DFT results

orthorhombic YF3 in No. 62 by BEEF-vdW → computed E_g (direct) 7.72 eV
rock-salt EuTe in Fm-3m by r2SCANh → computed E_g (direct) 1.14 eV
CsBiGeS4 in No. 14, cell and ions relaxed in r2SCAN+rVV10 by CAM-B3LYP → computed E_g (direct) 5.36 eV
rocksalt LiI by MS2 → computed E_g (direct) 5.24 eV; vs lab value: band gap = 6.1 eV (rock salt, mostly low-temperature values)
pyrite FeS2, geometry optimized with r2SCAN by HSE06 → computed E_g (direct) 2.23 eV
K4Nb6O17 in No. 33, geometry optimized with r2SCAN by r2SCAN0 → computed E_g (direct) 5.40 eV; vs lab value: band gap = 3.4 eV (layered structure)
monoclinic KClO3 by r2SCAN → computed E_g (direct) 5.90 eV; vs lab value: band gap = 8.0 eV (reflection and photoemission yield spectra)
Pb3O4 in No. 135 by r2SCAN+rVV10 → computed E_g (direct) 1.60 eV
Na3Sn2ClF6 in No. 167, geometry optimized with r2SCAN by B3LYP → computed E_g (direct) 4.92 eV
M-type hexaferrite SrFe12O19 by r2SCAN+rVV10 → computed E_g (direct) 1.17 eV; vs lab value: smallest direct gap = 1.7 eV
VOCl in Pmmn by PBE0 → computed E_g (direct) 3.91 eV; vs lab value: band gap = 2.0 eV
WCl4 in No. 12 by vdW-DF-cx → computed E_g (direct) 0.25 eV
Cs2HgSn3S8 in No. 19 by HSE06+D3 → computed E_g (direct) 2.62 eV; vs lab value: band gap = 2.72 eV (orthorhombic)
MnBr2 in No. 164 by HSE06 → computed E_g (direct) 4.76 eV; vs lab value: MnBr2 (P-3m1): band gap = 5.1 eV (film, 2 layers, 1.7 K, scanning tunnelling spectroscopy)
double perovskite La2MgTiO6, geometry optimized with r2SCAN by HSE06 with spin-orbit coupling → computed E_g (direct) 4.92 eV
spinel HgCr2Se4 by HSE06+D3 (remark: D3 may have made this false) → computed E_g (direct) 0.57 eV; vs lab value: band gap = 0.3 eV (20 K, ARPES)